Simulation summary

Crystal	Space group	System	Method	Remark	net magnetic moment μ [μ_B/atom]	expt.
tetragonal Co4Pt5Ni	No. 123	(110) slab, film 3.8 angstroms in thickness	HSE06 hybrid DFT	doubtful: the cells may be in different spin or electronic states, so their differences needn't come from the stated change	1.28	-
rhombohedral PdRuF6	No. 148	-	HSE06 hybrid DFT	-	0.50	-
CoPt3	I4/mmm	-	WC	-	0.70	Co0.25Pt0.75 (Pm-3m): saturation moment per atom = 0.61 μB
rhombohedral FrOsF6	No. 148	(11-20) slab, film 12.1 angstroms in thickness	HSE06 hybrid DFT	-	0.38	-
URhSn	P-62m	-	DFT-LDA	-	0.69	-
VNbO4	C2/c	(110) surface, 8.8 Å film	DFT (PBEsol)	-	0.33	-
tetragonal Sc2MnGe2	No. 127	(100) slab, film 6.5 angstroms in thickness	DFT (PBEsol)	not the ground state	0.67	-
hexagonal Ta2Fe3Ga	No. 194	(10-10) slab, film 8.3 angstroms in thickness	r2SCAN meta-GGA	-	1.08	-
CrFe5Al4	P4/mmm	(110) surface, 8.0 Å film	DFT (PBEsol)	doubtful	0.47	-
FeSb2O6	-	(100)-oriented film, approximately 9 Å thick, with Se on the outermost O sites	HSE06 hybrid DFT	-	0.44	-
Ni2AgIn2	-	(11-20)-oriented film, approximately 9 Å thick, with Co on the outermost Ag sites	r2SCAN meta-GGA	-	0.19	-
D019 WCo3	P63/mmc	-	WC	-	0.15	-
monoclinic Hf2TiVTe8	No. 12	-	r²SCAN+D3(BJ)	-	0.13	-
LiCeCu2P2	-	(11-20) film, about 8 Å thick, with Lu for the outermost Ce	BEEF-vdW	-	0.08	-
tetragonal VFePtPd	No. 119	(100) slab, film 3.8 angstroms in thickness	DFT (PBEsol)	doubtful	0.32	-
orthorhombic BaMo2F8	No. 71	-	BEEF-vdW	not the ground state	0.55	-